Computed values

With DFT (r2SCAN), we obtain for neutral V_Sc (next to 2 C, 2 N and 2 O) in tetragonal Sc4CNO2 (I4/mmm) (40-atom simulation cell) an electronic DOS in a window of about ±0.4 eV centered on the Fermi energy of 0.148 states/eV per atom.
Calculations on tetragonal NbNO (I41md) with SevenNet-l3i5 (machine-learned potential) yield an atomic volume of 14 A^3/atom. In the lab, NbNO (P21/c) shows a volume of 10.65 Å³/atom (diffraction).
With optPBE-vdW, we obtain for Ag_Ir in monoclinic ordered CaIrGa0.5Al0.5 (C2/c) (1/8 substitution) an electronic DOS in a window of about ±0.4 eV centered on the Fermi energy of 0.453 states/eV per atom.
With DFT (LDA), we obtain for a (110) slab of orthorhombic Zr4N (Cmce) (5.6 Å thick layer) a calculated Eg of 0.0 eV.
With DFT (PBEsol), we obtain for BaSr5Au4Zn4As8 (C2/m) a formation energy per atom of -0.8 eV per atom.
Calculations on rhombohedral ordered Mg0.75Zn0.25CN2 (R-3m) with vdW-DF2 yield an atomic volume of 11 A^3/atom.
Calculations on a (010) slab of orthorhombic ordered Sn0.25Si0.25Ge0.5 (Pmc21) (H-terminated 14.2 Å slab) with DFT (PBEsol) yield a VBM depth below vacuum of 4.2 eV.
With r2SCAN+D4, we obtain for neutral V_In (site 2 of 2) in orthorhombic ordered In0.5Al0.5N (Pmn21) (32-atom simulation cell) a net spin magnetisation per cell of 3 μB and a highest spin moment of any atom of 0.572 μB.
Calculations on a (10-10) slab of rhombohedral PdRhSe3 (R-3) (3.7 Å thick layer) with hybrid DFT (HSE06) (remark: doubtful: it includes the strain energy of another functional's geometry) yield a surface formation energy of 0.3 J/m².
Calculations on orthorhombic BeZn4Se3Te2 (Imm2) with DFT (LDA) yield a harmonic average of the effective mass of holes over crystal directions of 0.219 m_e.
Calculations on neutral H_i in tetragonal RaSr2F6 (I4/mmm) (36-atom simulation cell, with respect to the elemental phases) with r2SCAN+D4 yield a defect formation energy of 2.2 eV.
Calculations on P_N (site 2 of 3) in monoclinic Nb2Mo2CN3 (P2/m) (1/12 substitution) with DFT (PBEsol) yield an electronic DOS in a window of about ±0.4 eV centered on the Fermi energy of 0.317 states/eV per atom.
Calculations on a (10-10) slab of trigonal Hf2N (P-3m1) (13.9 Å thick layer) with DFT (PBEsol) yield an electron work function of 3.5 eV.
Calculations on a (110) slab of orthorhombic MnGaB (Cmmm) (11.1 Å thick layer) with DFT (PBEsol) yield an electronic DOS in a window of about ±0.2 eV centered on the Fermi energy of 0.375 states/eV per atom, a spin polarisation near the Fermi level of 21.14 % and a highest spin moment of any atom of 2.311 μB.
With DFT (r2SCAN), we obtain for neutral V_W in B2 W0.5Mo0.5 (Pm-3m) (32-atom simulation cell) an electronic DOS in a window of about ±0.4 eV centered on the Fermi energy of 0.520 states/eV per atom.
Calculations on a (100) slab of tetragonal Ti2IrGe2 (P4/mnc) (6.4 Å thick layer) with DFT (PBEsol) yield an electron work function of 3.9 eV.
With N12, we obtain for tetragonal BaMgAg (I4/mmm) a formation energy per atom of -0.1 eV per atom.
With DFT (LDA), we obtain for a neutral Fe vacancy in Mn5FeGe3 (P63/mcm) (36-atom cell) an electronic DOS in a window of about ±0.4 eV centered on the Fermi energy of 0.805 states/eV per atom, a spin polarisation near the Fermi level of -27.84 %, a net spin magnetisation per cell of 65.3 μB and a highest spin moment of any atom of 3.277 μB.
Calculations on rhombohedral Hf6Zn5CoN2 (R-3m) (widely separated impurity pair) with hybrid DFT (HSE06) yield an electronic DOS in a window of about ±0.4 eV centered on the Fermi energy of 0.409 states/eV per atom.
With hybrid DFT (HSE06), we obtain for the (10-10) surface of VNiGa (P63/mmc) (10.7 Å film) an electronic DOS in a window of about ±0.2 eV centered on the Fermi energy of 0.626 states/eV per atom.
With DFT (LDA), we obtain for Be_Cu in chalcopyrite CuInS2 (I-42d) (1/8 substitution) (remark: doubtful: it includes the strain energy of another functional's geometry) an energy of substitution of -0.2 eV.
With DFT (PBEsol), we obtain for a (101) slab of tetragonal TlAlPo2 (I4/mcm) (10.7 Å thick layer) a VBM depth below vacuum of 4.6 eV.
Calculations on Zr_Sc (site 3 of 3) in monoclinic Sc3In2GaN6 (Pm) (1/12 substitution) with DFT (r2SCAN) yield a calculated width of the largest electronic gap close to EF of 1.412 eV and a calculated highest occupied to lowest unoccupied eigenvalue gap of 0.000 eV.
Calculations on a (001) slab of monoclinic Sc3Te4 (C2/m) (12.6 Å thick layer) with PET-MAD-S 1.6 (machine-learned potential) yield a surface formation energy of 1.0 J/m².